Simulation summary

compound; symmetry; system; experimental value; method; remark; calculated energy band gap [eV]
NaCl-type potassium iodide; -; -; band gap = 6.3 eV (direct); r²SCAN0; -; 5.96
monoclinic gallium telluride; -; -; band gap = 1.66 eV (monoclinic layered, photoluminescence); r²SCAN+D4; -; 1.36
chalcopyrite copper gallium sulfide; -; -; band gap = 2.43 eV (chalcopyrite); HSE06; -; 2.15
cubic magnesium silicide; Fm-3m; -; band gap = 0.77 eV (antifluorite, 0 K); HSE06; -; 0.56
rhombohedral cesium germanium tribromide; R3m; -; -; AM05; -; 1.20
hexagonal YAlO3; P63/mmc; -; -; B3LYP; -; 5.72
monoclinic BiVO2(SeO3)2; P21/c; -; -; r²SCANh; -; 3.36
monoclinic zinc phosphorus trisulfide; C2/m; -; optical gap = 3.4 eV; revTPSS; -; 2.39
alpha-trimanganese tetraoxide; -; -; -; r²SCANh; -; 2.25
rock salt cesium fluoride; -; using the r²SCAN-relaxed structure; band gap = 9.9 eV (rocksalt); HISS; -; 8.19
rhombohedral nickel orthotellurate; R3; DFT+U geometry obtained with the r2SCAN functional; band gap = 2.6 eV (single crystal, optical transmittance); HSE06; -; 3.37
cubic Cd4As2I3; Pa-3; -; -; vdW-DF-cx; -; 1.37
monoclinic potassium lead chloride; P21/c; structure relaxed with r2SCAN+rVV10; band gap = 4.79 eV (monoclinic); r²SCANh; it relaxed far from the starting structure; 4.67
wolframite-type magnesium molybdate; -; -; MgMoO4 (C2/m): optical gap = 4.97 eV (the energy at which the edge's Urbach tails converge, from 100 to 500 K, by optical absorption, on a single crystal); PBE0; -; 4.85
B1 silver bromide; -; using the r²SCAN-relaxed structure; band gap = 2.7 eV (indirect); HLE17; -; 2.23
tetragonal Nd4InSbS9; P43212; using the r²SCAN-relaxed structure; Nd4InSbS9 (tetragonal): band gap = 2.12 eV; an optimally tuned hybrid; 4f levels left out; 3.45